crystal; space group; system; method; remark; result; measured
Rb2NaGdF6; I4/m; -; r2SCAN+rVV10; the magnetic order is undecided; "largest atomic magnetic moment 6.83 μB; spontaneous magnetization 0.47 T; lowest energy among non-FM spin configurations, referenced to FM 0.0 meV per magnetic atom"; -
MgB4C2N2; P21212; -; r²SCAN; -; "density ρ 2.27 g cm⁻³; ΔE vs. competing phases 50 meV/atom; cohesive energy 6.39 eV/atom"; -
GeAs; R3m; -; optB86b-vdW; -; "density ρ 5.07 g cm⁻³; Fermi-level density of states 0.07 per eV per atom"; GeAs (tetragonal high-pressure phase (distorted NaCl), quenched, I4mm): density 6.1 g/cm³ (X-ray density)
Zr4EuS5; P63/mmc; -; r²SCAN; -; incompressibility 124 GPa; -
PdAgK2Br6; P21/c; -; r2SCAN+rVV10; the magnetic order is undecided; net magnetization 0.1 μB/atom; -
V3Fe3O10; P-1; -; r2SCAN+U; -; E_f -2.1 eV/atom; -
B2 OsSi; -; -; PBE; -; incompressibility 290 GPa; -
FeO5S; P4/n; -; r2SCAN+U; -; E_f -1.3 eV/atom; -
TiCa2F6; Immm; -; r²SCAN; -; "largest atomic magnetic moment 1.48 μB; spontaneous magnetization 0.20 T; lowest energy among non-FM spin configurations, referenced to FM 0.0 meV per magnetic atom"; -
AlNi3Ti3Si2; P-62m; -; r²SCAN; -; E_f -0.7 eV/atom; -
In2CaP2; P63/mmc; -; PBE; -; V/N 25 Å³/atom; volume 24.39 Å³/atom (90 K, diffraction)
Sc2Li3P3; R-3m; -; r²SCAN; -; theoretical band gap 0.0 eV; -
Mn3Cd2O8; C2/m; pH: 14; derived from a Pourbaix diagram (r2SCAN, with tabulated energies of ions and oxides); -; worst-case Pourbaix instability ΔG_pbx normalised per manganese atom (pH = 14, E = 0.6 to 1.5 V) 0.37 eV; -
Ni2In-type CaH2; P63/mmc; -; r²SCAN; -; "density ρ 2.10 g cm⁻³; ΔE vs. competing phases 61 meV/atom; cohesive energy 2.86 eV/atom"; "CaH2 (Pnma): cohesive energy 2.75 eV per atom; CaH2 (distorted PbCl2 type, Pnma): density 1.9 g/cm³"
Co2Se3S; R-3; -; r²SCAN; -; "elastic shear modulus 58 GPa; Young's modulus 146 GPa"; -
double perovskite NbLa2LiO6; -; -; PBE; -; V/N 13 Å³/atom; -